Ag3CoAl4 (P4/mmm) by TM → cell volume per atom 14.8 A^3/atom
HI (Cmc21), at 1 GPa by rVV10 → cell volume per atom 24.8 A^3/atom [experimental value: HI (C2/c) at ambient pressure: volume 28.91 Å³/atom (diffraction)]
monoclinic Nb2WTiC4 (Cm, no. 8) by SOGGA11 → cell volume per atom 11.1 A^3/atom
hexagonal ordered CaCuP0.5As0.5 (P-6m2, no. 187), -1.6% uniaxial strain along [1-100] by r2SCAN → cell volume per atom 18.9 A^3/atom